Calculated properties

CHGNet 0.3.0 (machine-learned potential) predicts that L12 trinickel silicide (remark: without LO-TO splitting) has a highest Γ-point phonon frequency of 247 1/cm.
DFT (PBEsol) predicts that stumpflite (PtSb) has a DOS near E$_{F}$ (about ±0.2 eV) of 0.457 states/eV per atom, a mean carrier speed at the Fermi energy of 7.566 10⁵ m/s, an isotropically averaged Drude plasma energy of 6.470 eV, a bare in-plane plasma frequency ω$_{p}$,ab of 6.572 eV, a Drude plasma energy ħω_p along the c axis of 6.261 eV and a directionally averaged resistivity–mean free path product of 10.53 10⁻¹⁶ Ω m².
DFT (PBEsol) gives BaSrZrTiO$_{6}$ (space group P4/n) a cell volume per atom of 13.2 Å³ per atom.
HSE06@PBE gives Sr$_{2}$YSbO$_{6}$ (space group I4/m) a calculated minimum vertical band gap of 5.416 eV.
DFT (PBEsol) predicts that CsBr (caesium bromide) (space group P6$_{3}$/mmc) has a formation enthalpy of -1.86 eV atom⁻¹. Measurements on CsBr (CsCl type, Pm-3m) find a formation enthalpy of -406 kJ/mol.
DFT (r2SCAN) predicts that Hf$_{3}$Zr$_{3}$Al$_{6}$C$_{10}$ (space group P3m1) (+3% (11$\bar{2}$0) biaxial strain) has an out-of-plane strain normal to (11$\bar{2}$0) of -1.261 %.
rSCAN gives Ag$_{2}$PdO$_{2}$ (space group Immm) a cell volume per atom of 13.6 Å³ per atom. Measurements on Ag2PdO2 (Immm) find a volume of 13.56 Å³/atom (diffraction).
WC gives AuCu3-type YIn$_{3}$ (remark: doubtful) a mean carrier speed at the Fermi energy of 6.450 10⁵ m/s.
PET-OMat-S (machine-learned potential) gives Ta$_{3}$C$_{2}$Si (space group P6$_{3}$/mmc) ((0001) biaxial strain, ε$_{∥}$ = -1.5%, ε$_{⊥}$ = 0) an E(ε) − E(0) of 10.29 meV atom⁻¹ and a mean in-plane stress (negative in compression) of -8.860 GPa.
DFT (PBEsol) gives CuAu-ordered GaAlN$_{2}$ (space group P$\bar{4}$m2) (uniaxial ε_[001] = -3%, ε$_{⊥}$ = 0) (remark: without LO-TO splitting) a highest Γ-point phonon frequency of 711 1/cm.
DFT (PBE) predicts that tetragonal lead(II) titanate (at 4 gigapascals) (remark: doubtful) has a total (electronic + ionic) dielectric constant of 88.8. In experiments on PbTiO3 (P4mm) at ambient pressure, the static permittivity is 190 (ceramic, bulk).
DFT (PBE) predicts that RuNi (space group R-3m) (+1.6% biaxial strain in the (0001) plane) has a cell volume per atom of 12.8 Å³ per atom.